Computed values

- Cs4OBr2 [I4/mmm]: MACE-MPA-0 (machine-learned potential) E_f -1.5 eV atom⁻¹
- ErPt [Pnma]: DFT (PBEsol) E_f -1.1 eV atom⁻¹ [measured: formation enthalpy -237 kJ/mol (powder, direct synthesis calorimetry)]
- ScAuSn [P-62m]: vdW-DF3-opt2 (remark: doubtful: it includes the strain energy of another functional's geometry) E_f -0.6 eV atom⁻¹
- InAlSe3 [Cmc21]: PET-OMAD-S+D3(BJ) (machine-learned potential) E_f -0.6 eV atom⁻¹
- LaSbO4 [C2/c]: SevenNet-0+D3(BJ) (machine-learned potential) E_f -2.5 eV atom⁻¹
- Li2CdSiTe2Se2 [C2]: HSE06 hybrid DFT E_f -0.8 eV atom⁻¹
- Ba4Nb2O9 [P63/m]: HSE06 hybrid DFT E_f -3.0 eV atom⁻¹
- Sr3Pd2Ge4 [C2/m]: DFT (PBEsol) E_f -0.7 eV atom⁻¹
- NaBi2NbO6 [P21/c]: DFT (PBEsol) E_f -1.9 eV atom⁻¹
- CdClI [P21/m]: PET-OMAD-S+D3(BJ) (machine-learned potential) E_f -1.0 eV atom⁻¹
- Ba6PtNi [P-31c]: r2SCAN meta-GGA E_f -0.2 eV atom⁻¹
- Ba4SbS2 [Cmcm]: r2SCAN+D4 (remark: doubtful: it includes the strain energy of another functional's geometry) E_f -1.8 eV atom⁻¹